First-principles data

orthorhombic MnCa2O3 in Immm
functional: HSE06+BSE
binding energy E_bind of the lowest momentum-direct exciton: 0.689 eV
reflectivity R(λ = 589 nm): 10.26 %
589 nm refractive index: 1.942

rhombohedral NiRu6Fe2Sc3 in R-3m
functional: EV93
net magnetic moment μ: 0.35 μB per atom

orthorhombic Pd3CoHf2Ge3 in Amm2, on the lattice of Ti2CoPd3Ge3
functional: PBEsol+DMFT
highest long-lived on-site d-electron moment in the paramagnetic (PM) phase: 0.523 μB
largest instantaneous d-shell magnetic moment: 1.455 μB
quasiparticle mass enhancement factor m*/m_b: 1.357

Cu2Bi2ZrO4SeS in Cmcm
functional: HSE06
calculated E_g^dir: 1.587 eV

Ti3Se4 in C2/m, at 4 GPa
functional: TM
calculated VBM–CBM gap: 0.00 eV
experiment: Ti3Se4 (C2/m) at ambient pressure: band gap = 0 eV (metallic, no gap)

L12 Al3Ti in Pm-3m
functional: PET-MAD-S 1.6 (machine-learned potential)
remark: without LO-TO splitting
top zone-centre optical mode: 362 1/cm

orthorhombic Co7Ni2 in Immm
functional: r²SCAN
calculated VBM–CBM gap: 0.00 eV

NpAu2Ge2 in I4/mmm
functional: r²SCAN
remark: not the ground state
net magnetic moment μ: 0.81 μB per atom

monoclinic Zr4PSe5 in C2/m, +2.4% biaxial strain in the (001) plane, other dimensions held
functional: PBEsol
total energy per atom referenced to zero strain: 13.80 meV/atom
mean in-plane stress (negative in compression): 3.935 GPa

Ti5S2Se4Te4 in P3m1
functional: HSE06
near-Fermi-level density of states (DOS, window half-width ≈ 0.4 eV): 0.268 states/eV per atom

orthorhombic CaCd3O4 in Cmmm, +0.5% biaxial strain in the (001) plane
functional: HSE06
cell length a: 6.711 Å
b lattice parameter: 9.514 Å
c-axis lattice parameter: 3.353 Å
ρ: 6.846 g/cc
nearest-neighbor distance averaged over all atoms: 2.371 Å
shortest Cd–X distance (X in the first shell): 2.372 Å

Li4IrO4 in I4/m
functional: BEEF-vdW
remark: not the ground state; doubtful
hole eff. mass (directional harmonic avg.): 0.902 m0

monoclinic Sc6GeC in P2/m
functional: MACE-MPA-0 (machine-learned potential)
softest optical mode frequency at q = 0 (negative if unstable): 40.15 1/cm

PbO in P63mc
functional: ωB97X
calculated VBM–CBM gap: 6.42 eV
experiment: PbO (phase not stated): band gap = 1.9 eV (298 K)

pyrochlore Sc2Si2O7, +4.5% shear strain between [001] and [110]
functional: PBEsol
calculated E_g^dir: 3.828 eV

Y2Mo2O7 in Fd-3m, at 10 GPa
functional: PBEsol+DMFT
calculated VBM–CBM gap: 0.00 eV

cubic W3Ag in Fm-3m
functional: PET-OMat-S (machine-learned potential)
atomic volume: 16.4 Å³/atom

orthorhombic N2O in Pnma, +2.25% shear strain between [001] and [100]
functional: rev-vdW-DF2
remark: doubtful: the differences between the cells may be largely numerical noise or rounding
electron effective mass m*: 1.87 m0

OII-HfO2, +2% uniaxial strain along [010]
functional: r²SCAN
atomic volume: 9.9 Å³/atom
experiment: unstrained HfO2 (P21/c): volume = 11.53 Å³/atom (diffraction)

orthorhombic Ni2Co3Ti in Amm2
functional: r²SCAN
remark: doubtful
near-Fermi-level density of states (DOS, window half-width ≈ 0.2 eV): 0.843 states/eV per atom
degree of spin polarisation around E_F: -44.28 %
largest single-site spin moment (m_max): 1.818 μB

monoclinic In2Se5 in Cc
functional: HLE16
hole eff. mass (directional harmonic avg.): 1.783 m0

trigonal GaCuOSe in P3m1, at 5 GPa
functional: HSE03
calculated E_g^dir: 0.706 eV

1T-PtSe2 in P-3m1
functional: PBEsol
ρ: 9.867 g/cc
nearest-neighbor distance averaged over all atoms: 2.516 Å
cell length a: 3.762 Å
c-axis lattice parameter: 4.848 Å
average Pt-site bond length (6 nearest neighbors): 2.516 Å
experiment: density = 9.53 g/cm³, a = 3.728, c = 5.081 Å (Cd(OH)2 type, 293 K, X-ray powder diffraction)

orthorhombic InCu3O6 in Cmmm
functional: r²SCAN
remark: doubtful
atomic volume: 10.5 Å³/atom